DFT results

DFT (PBE) gives Al2CoNi [P4/mmm] (remark: doubtful) a cell parameter along the c axis of 5.689 angstrom.
DFT (PBEsol) gives YGe2NbO8 [I-4] (ε_[100] = +2%, uniaxial) a cell parameter along the c axis of 10.62 angstrom, a volumetric mass density of 5.942 g/cc, a nearest-neighbor distance averaged over all atoms of 1.846 angstrom, a d_min(O–first shell) of 1.777 angstrom, a longest O–neighbour distance in the first coordination sphere of 1.796 angstrom and an avg. transverse strain εT of -0.641 %.
DFT (PBE) gives ordered W0.5Mo0.5Sb [P-6m2] (-0.8% equibiaxial strain in (10-10)) a cell parameter along the c axis of 7.197 angstrom, a volumetric mass density of 10.92 g/cc, a nearest-neighbor distance averaged over all atoms of 2.734 angstrom, a d_min(Sb–first shell) of 2.732 angstrom, a longest Sb–neighbour distance in the first coordination sphere of 2.744 angstrom and a strain perpendicular to the (10-10) plane of 0.934 %.
DFT (PBEsol) predicts that Ga3V3N8 [P-6] (ε_[11-20] = -1.6%, uniaxial) has a cell parameter along the c axis of 3.142 angstrom, a volumetric mass density of 4.398 g/cc, a nearest-neighbor distance averaged over all atoms of 1.788 angstrom, a d_min(V–first shell) of 1.729 angstrom, a longest V–neighbour distance in the first coordination sphere of 1.866 angstrom and an avg. transverse strain εT of 0.584 %.
DFT (PBEsol) predicts that Pt6AgZn [P4/mmm] (ε_[100] = -0.5%, uniaxial) has a cell parameter along the c axis of 7.820 angstrom, a volumetric mass density of 18.73 g/cc, a nearest-neighbor distance averaged over all atoms of 2.729 angstrom, a d_min(Pt–first shell) of 2.716 angstrom, a longest Pt–neighbour distance in the first coordination sphere of 2.809 angstrom and an avg. transverse strain εT of 0.208 %.
DFT (PBEsol) gives CaCdMo2O8 [I-4] (+0.5% equibiaxial strain in (100)) a cell parameter along the c axis of 11.24 angstrom, a volumetric mass density of 5.221 g/cc, a nearest-neighbor distance averaged over all atoms of 1.878 angstrom, a d_min(Cd–first shell) of 2.397 angstrom, a longest Cd–neighbour distance in the first coordination sphere of 2.427 angstrom and a strain perpendicular to the (100) plane of -0.477 %.
DFT (PBEsol) predicts that CsSnI2Br perovskite [P4/mmm] (ε_[100] = +0.75%, uniaxial) has a cell parameter along the c axis of 5.747 angstrom, a volumetric mass density of 4.398 g/cc, a nearest-neighbor distance averaged over all atoms of 3.233 angstrom, a d_min(Br–first shell) of 2.874 angstrom, a longest Br–neighbour distance in the first coordination sphere of 2.874 angstrom and an avg. transverse strain εT of -0.074 %.
DFT (PBE) predicts that Co3Ni4Cu [P4mm] (ε_[100] = +1%, uniaxial) has a cell parameter along the c axis of 14.12 angstrom, a volumetric mass density of 8.916 g/cc, a nearest-neighbor distance averaged over all atoms of 2.469 angstrom, a d_min(Co–first shell) of 2.432 angstrom, a longest Co–neighbour distance in the first coordination sphere of 2.569 angstrom and an avg. transverse strain εT of -0.287 %.
PBE+D3(BJ) predicts that MoBr3 (molybdenum tribromide) [P63/mcm] (+1.6% equibiaxial strain in (10-10)) has a cell parameter along the c axis of 6.058 angstrom, a volumetric mass density of 4.859 g/cc, a nearest-neighbor distance averaged over all atoms of 2.588 angstrom, a d_min(Mo–first shell) of 2.587 angstrom, a longest Mo–neighbour distance in the first coordination sphere of 2.589 angstrom and a strain perpendicular to the (10-10) plane of -0.742 %. Measurements on unstrained MoBr3 (hexagonal, P63/mcm) find a density of 4.89 g/cm³ (298 K).
DFT (PBEsol) gives Ru2CoNi [R-3m] (-1.2% equibiaxial strain in (11-20)) a cell parameter along the c axis of 24.54 angstrom, a volumetric mass density of 11.27 g/cc, a nearest-neighbor distance averaged over all atoms of 2.512 angstrom, a d_min(Co–first shell) of 2.503 angstrom, a longest Co–neighbour distance in the first coordination sphere of 2.605 angstrom and a strain perpendicular to the (11-20) plane of 0.799 %.
DFT (PBE) predicts that PbSrZr2O6 [P4mm] (remark: doubtful) has a cell parameter along the c axis of 8.549 angstrom.
DFT (PBEsol) gives K2ZrWO6 [P4/mmm] (-0.8% biaxial strain in the (100) plane) a cell parameter along the c axis of 8.086 angstrom, a volumetric mass density of 5.738 g/cc, a nearest-neighbor distance averaged over all atoms of 2.118 angstrom, a d_min(O–first shell) of 1.861 angstrom, a longest O–neighbour distance in the first coordination sphere of 2.016 angstrom and a strain perpendicular to the (100) plane of 0.271 %.
DFT (PBEsol) gives corundum vanadium sesquioxide (-1% equibiaxial strain in (10-10)) a cell parameter along the c axis of 14.10 angstrom, a volumetric mass density of 5.346 g/cc, a nearest-neighbor distance averaged over all atoms of 1.938 angstrom, a d_min(V–first shell) of 1.938 angstrom, a longest V–neighbour distance in the first coordination sphere of 2.013 angstrom and a strain perpendicular to the (10-10) plane of 1.097 %. In experiments on unstrained V2O3 (R-3c), the density is 4.87 g/cm³ (293 K). In experiments on unstrained V2O3 (karelianite, R-3c), a = 4.954, c = 14.008 Å.
DFT (PBEsol) predicts that Cu3TaSe3S [R3m] (+0.5% biaxial strain in the (11-20) plane) has a cell parameter along the c axis of 9.850 angstrom, a volumetric mass density of 6.149 g/cc, a nearest-neighbor distance averaged over all atoms of 2.356 angstrom, a d_min(S–first shell) of 2.303 angstrom, a longest S–neighbour distance in the first coordination sphere of 2.310 angstrom and a strain perpendicular to the (11-20) plane of -0.305 %.
DFT (PBE) gives CaCoO2 [P4/mmm] (ε_[100] = -1%, uniaxial) a cell parameter along the c axis of 3.251 angstrom, a volumetric mass density of 4.653 g/cc, a nearest-neighbor distance averaged over all atoms of 2.040 angstrom, a d_min(O–first shell) of 1.882 angstrom, a longest O–neighbour distance in the first coordination sphere of 1.910 angstrom and an avg. transverse strain εT of 0.338 %.
DFT (PBEsol) predicts that KLiSe [P4/nmm] (ε_[100] = +0.8%, uniaxial) has a cell parameter along the c axis of 7.162 angstrom, a volumetric mass density of 2.895 g/cc, a nearest-neighbor distance averaged over all atoms of 2.844 angstrom, a d_min(Li–first shell) of 2.620 angstrom, a longest Li–neighbour distance in the first coordination sphere of 2.638 angstrom and an avg. transverse strain εT of -0.188 %. In the lab, unstrained KLiSe (P4/nmm) shows a = 4.517, c = 7.241 Å (Guinier X-ray powder diffraction).